Computed values

Zr₂SeS₂ in Cc by a learned potential, on a structure that the potential relaxed and DFT didn't → volume after relaxation with a machine-learning interatomic potential instead of DFT 20.42 A^3/atom, MLIP formation energy (MLIP-relaxed structure, no DFT relaxation) -1.724 eV atom⁻¹, energy relative to competing phases from a machine-learning potential, on a geometry optimized with the potential but not with DFT 33 meV/atom
CsNa2Bi in Pmmn by hybrid DFT (HSE06) → calculated smallest direct band-gap energy E_g,dir 0.49 eV
strontium lanthanum copper sulfide (SrLaCuS₃) in Pnma by hybrid DFT (HSE06) → calculated band gap 2.0 eV [measured: SrLaCuS3 (alloy, Pnma): band gap = 1.86 eV (diffuse reflectance)]
BaAu₂GeSe₄ in I222 by hybrid DFT (HSE06) → calculated smallest direct band-gap energy E_g,dir 1.04 eV
thallium radium tantalum oxide (TlRa₂TaO₆) in Fm-3m by DD-r²SCANH with spin-orbit coupling → energy by which the lowest direct gap exceeds the band gap with the DD-r2SCANH functional 0.31 eV
Ba2CdSe3 in Pnma by DD-RSH-CAM with spin-orbit coupling → calculated DD-RSH-CAM minimum direct gap minus fundamental gap 0.00 eV
In₂(TeO₃)₃ in Pnma by DFT (r2SCAN) → high-frequency dielectric constant ε_∞ 4.46, wavenumber of the lowest optical phonon at the Γ point 28 1/cm, ω_max(Γ) with LO–TO splitting 735 1/cm, mean polar phonon frequency 91 1/cm
Cd-In-Ga compound CdInGa₃ in I4mm by DFT (r2SCAN) → net magnetic moment μ 0.0 μ_B/atom